Computed values

1. spinel zinc gallate: r2SCAN0 elastic constant C33 294 GPa, elastic constant C44 128 GPa, elastic constant C66 128 GPa
2. Ba5In4Te4S7 (space group Imm2): vdW-DF3-opt2 formation energy -1.37 eV/atom
3. szomolnokite (FeSO4·H2O) (space group C2/c): PBE+U volume 10.8 Å³/atom [observed: volume = 10.10 Å³/atom (113 K, diffraction)]
4. C54 TiSi2 (space group Fddd): DFT (PBEsol) elastic constant C33 427 GPa, elastic constant C44 74.9 GPa, elastic constant C66 123 GPa